MgCd3Zn2S6 (P3m1), under biaxial strain of +2% in the (0001) plane, other dimensions fixed
functional: DFT-PBE
mean electron effective mass: 0.16 electron masses

ZrPdSi2 (Pmc2_1)
functional: WC
density of states within about 0.2 eV of the Fermi level: 0.507 states/eV per atom

tantalum monoarsenide (TaAs) (I4_1md)
functional: PET-MAD-S 1.6+D3(BJ) (machine-learned potential)
shear modulus (Hill average): 99.62 GPa
Young's modulus (Hill average): 247.3 GPa
elastic constant C11: 291.9 GPa
elastic constant C12: 110.9 GPa
elastic constant C13: 101.0 GPa
elastic constant C33: 234.4 GPa

Cu3Au-type Pt3Sn, (110)-plane biaxial strain: -0.75%
functional: PET-OMAD-S (machine-learned potential)
volume: 16 Å³ per atom
experimental value: unstrained Pt3Sn (Pm-3m): volume = 16.00 Å³/atom (diffraction)

cubic barium metastannate (Pm-3m)
functional: DFT-PBEsol
remark: doubtful: two programs disagree under PBEsol
bulk modulus: 151 GPa
experimental value: bulk modulus = 178 GPa (cubic perovskite, powder, high-pressure x-ray diffraction)

Ga2AlP3 (C222), (010)-plane biaxial strain: -3%
functional: DFT-PBE
lattice constant a: 5.342 Å
lattice constant b: 16.95 Å
lattice constant c: 5.336 Å
density: 3.565 g/cm³
mean distance to the nearest neighbour: 2.355 Å
shortest distance from Al to its first shell of neighbours: 2.353 Å

NbTiSi4 (C2/m)
functional: LAK
remark: doubtful: it includes the strain energy of another functional's geometry
formation energy: -0.4 eV per atom

Sc3InAl2N6 (Cm), -1.5% biaxial strain in the (001) plane
functional: DFT-PBE
calculated band gap: 1.1 eV

Cr3AlB6O15 (R3)
functional: DFT-r2SCAN
largest spin moment on one atom: 2.870 μB

HfZrBi2Br2, free-standing 2D crystal
functional: vdW-DF-cx
density of states within about 0.2 eV of the Fermi level: 0.518 states/eV per atom

AlSc2N3 (I4/mmm)
functional: PET-MAD-S 1.6 (machine-learned potential)
formation energy: -1.9 eV per atom

zinc blende scandium(III) nitride
functional: DFT-HSE06
calculated smallest direct gap: 3.658 eV
experimental value: ScN (rock-salt, Fm-3m): smallest direct gap = 2.1 eV

W3MoS2Se6 (P3m1)
functional: rSCAN
calculated smallest direct gap: 0.625 eV

Ga3B2Sb5 (R3m)
functional: DFT-PBEsol
volume: 24 Å³ per atom

InOBr (Pmmn), +4.5% uniaxial strain along [010], other dimensions held
functional: PET-OMat-S+D3(BJ) (machine-learned potential)
remark: without LO-TO splitting
highest zone-center phonon frequency: 525 cm⁻¹

cubic barium lead oxide
functional: DFT-r2SCAN
volume: 16 Å³ per atom
experimental value: BaPbO3 (C2/m): volume = 15.47 Å³/atom (diffraction)

ordered Hf0.5Ti0.5O2 (P-4m2), at p = 9 GPa
functional: DFT-PBEsol
remark: doubtful
hole mass (harmonic mean over directions): 1.091 m_e

InGa2Al3N6 (P3m1), (10-10)-plane biaxial strain: -0.8%
functional: DFT-PBE
volume: 12 Å³ per atom

InNaO (P4/mmm)
functional: r2SCAN+rVV10
density of states within about 0.2 eV of the Fermi level: 0.190 states/eV per atom
mean Fermi velocity: 6.770 10⁵ m/s

PbMgSSe (P3m1)
functional: PET-OMat-S (machine-learned potential)
remark: without LO-TO splitting
highest zone-center phonon frequency: 309 cm⁻¹

LaNi2GaSi (I4mm)
functional: DFT-PBE
density of states within about 0.2 eV of the Fermi level: 0.933 states/eV per atom

WVO4 (P21/c), spins alternating (001) planes
functional: DFT-PBE
density: 7.607 g/cm³
mean distance to the nearest neighbour: 1.973 Å

Li2H2SeO5 (P2_1), uniaxially strained by -2.4% along [001]
functional: PW91
calculated band gap: 4.3 eV

TiSSe (P3m1), cell parameters taken from SnSSe
functional: PBE+D3(BJ)
calculated band gap: 0.0 eV

ScAlO3 (R3), R3 order with 50% unlike pairs
functional: SevenNet-0 (machine-learned potential)
volume: 10 Å³ per atom
experimental value: ScAlO3 (Pnma): volume = 9.30 Å³/atom (293 K, diffraction)

hafnium monosilicide (HfSi) (P6_3/mmc), at p = 6 GPa
functional: DFT (LDA)
calculated band gap: 0.0 eV

wurtzite GaAs (P63mc)
functional: GFN1-xTB (tight binding)
volume: 24 Å³ per atom
experimental value: GaAs (F-43m): volume = 22.59 Å³/atom (diffraction)

LiFeF4 (I4_1/amd), at p = 7.5 GPa
functional: DFT-PBE
remark: not the ground state
lattice constant a: 6.218 Å
lattice constant c: 6.538 Å
density: 3.647 g/cm³
mean distance to the nearest neighbour: 1.795 Å
shortest distance from F to its first shell of neighbours: 1.774 Å
longest distance from F to its first shell of neighbours: 1.900 Å

EuRhP (P2_13)
functional: PBE+U
formation energy: -1.1 eV per atom

cubic spinel trigermanium tetranitride
functional: DFT-r2SCAN
volume: 10 Å³ per atom

ordered Hf0.25Zr0.75O2 (P-42m)
functional: TASK
remark: doubtful
hole mass (harmonic mean over directions): 1.846 m_e

rhombohedral bismuth triselenide (R-3m)
functional: GW (G0W0 from PBE)
calculated smallest direct gap: 0.399 eV
experimental value: band gap = 0.27 eV (tetradymite, 298 K)